DFT results

GaPO4 [Imma]
functional: DFT-PBE
mean atomic volume: 10.0 Å^3/atom
experiment: GaPO4 (P3121): volume = 12.74 Å³/atom (293 K, diffraction)

hexagonal CsRuO₃ (cesium ruthenium oxide) [P6₃/mmc, hexagonal]
functional: r²SCAN+rVV10
mean atomic volume: 18.0 Å^3/atom

cubic Li-Tm-Ir compound LiTmIr₂ [Fm3̄m, cubic]
functional: DFT-PBE
remark: 4f moments left out
magnetization M: 0.00 μB per atom

monoclinic AcSn₂Br₇ (actinium tin bromide) [P2₁, monoclinic]
functional: r²SCAN+rVV10
enthalpy of formation: -1.43 eV/atom

monoclinic SbB₃O₆ [C2, monoclinic]
functional: r²SCAN+D4
mean atomic volume: 10.8 Å^3/atom

rhombohedral GaTeI [R3m, rhombohedral]
functional: DFT (r2SCAN)
mean atomic volume: 36.4 Å^3/atom

PaNi2B2 [I4/mmm]
functional: DFT (r2SCAN)
remark: the magnetic order is undecided
largest site-resolved magnetic moment: 0.52 μB
saturation magnetization: 0.00 T
Fermi-level spin polarization magnitude: 0.0 %
energy by which FM order is favored over the best competing order: -4 meV per magnetic atom

tetragonal Nd₂AlO₃N [I4mm, tetragonal]
functional: DFT-PBE
mean atomic volume: 12.6 Å^3/atom
experiment: volume = 12.28 Å³/atom (diffraction)

CrRuP [P-62m]
functional: DFT-PBE
magnetization M: 0.29 μB per atom

orthorhombic Ca₂Ni₃Ge₂ (calcium nickel germanide) [Pmma, orthorhombic]
functional: DFT (r2SCAN)
mean atomic volume: 17.8 Å^3/atom

rhombohedral RbBiTi₂O₆ (rubidium bismuth titanium oxide) [R3m, rhombohedral]
functional: hybrid DFT (HSE06)
calculated bandgap energy: 4.05 eV

tetragonal Li₃NiCu₅Ge₃ (lithium nickel copper germanide) [P4/nmm, tetragonal]
functional: DFT (r2SCAN)
calculated bandgap energy: 0.00 eV

cubic Tl₃TaSe₄ (thallium tantalum selenide) [I4̄3m, cubic]
functional: HSEsol
magnetization M: 0.00 μB per atom

monoclinic Sc₂RhSi₂ (scandium rhodium silicide) [C2/m, monoclinic]
functional: DFT (r2SCAN)
mean atomic volume: 17.0 Å^3/atom

monoclinic K₃Zn₂Fe₂S₆ (potassium zinc iron sulfide) [C2/m, monoclinic]
functional: DFT (r2SCAN)
enthalpy of formation: -1.03 eV/atom

tetragonal Mg₂TeSe [I4̄2d, tetragonal]
functional: DFT-PBE
mean atomic volume: 30.5 Å^3/atom

triclinic CuMo₂O₇ (copper molybdenum oxide) [P1̄, triclinic]
functional: DFT (r2SCAN)
mean atomic volume: 12.2 Å^3/atom

orthorhombic BaNd₂NiO₅ (barium neodymium nickel oxide) [Immm, orthorhombic]
functional: r²SCAN+rVV10
remark: 4f moments left out
magnetization M: 0.00 μB per atom

rhombohedral K₄(SO₄)Te [R3m, rhombohedral]
functional: hybrid DFT (HSE06)
calculated minimum direct band gap: 3.26 eV

triclinic K₄Ni₃Mn₅O₁₈ (potassium nickel manganese oxide) [P1, triclinic]
functional: r²SCAN+U
mean atomic volume: 13.1 Å^3/atom

orthorhombic Gd-Co-In compound GdCo₂In [Pmma, orthorhombic]
functional: DFT (r2SCAN)
magnetization M: 0.00 μB per atom

tetragonal NaNi₂BeAs (sodium nickel beryllium arsenide) [I4/mmm, tetragonal]
functional: r²SCAN+rVV10
density ρ: 5.49 g/cm³
ΔE vs. competing phases: 35 meV per atom
cohesive energy per atom: 3.98 eV/atom
electronic density of states at the Fermi level N(E_F): 0.31 per eV per atom

trigonal LaGdO₃ (lanthanum gadolinium oxide) [P3m1, trigonal]
functional: DFT (r2SCAN)
mean atomic volume: 15.3 Å^3/atom

monoclinic Ba₂CeUO₆ (barium cerium uranium oxide) [C2/m, monoclinic]
functional: r²SCAN+U
density ρ: 7.14 g/cm³
ΔE vs. competing phases: -77 meV per atom

Fe5O6F2 [C2]
functional: r²SCAN+U
mean atomic volume: 11.6 Å^3/atom

Cs3GdCl6 [P-31c]
functional: DFT-PBE
magnetization M: 0.70 μB per atom

RuNF2 [C2221]
functional: DFT (r2SCAN)
mean atomic volume: 11.7 Å^3/atom

KSbP2S6 [P21]
functional: DFT (r2SCAN)
density ρ: 2.68 g/cm³
ΔE vs. competing phases: -25 meV per atom
cohesive energy per atom: 3.37 eV/atom

double perovskite Ca₂AlNbO₆
functional: DFT-PBE
enthalpy of formation: -2.99 eV/atom

tetragonal ScPaF₈ (scandium protactinium fluoride) [P4̄2c, tetragonal]
functional: hybrid DFT (HSE06)
calculated bandgap energy: 6.19 eV

Li2MgTh2N4 [R-3m]
functional: HSE06+D3
magnetization M: 0.00 μB per atom

rhombohedral PbTiO₃ (PTO) [R3̄, rhombohedral]
functional: hybrid DFT (HSE06)
calculated minimum direct band gap: 3.58 eV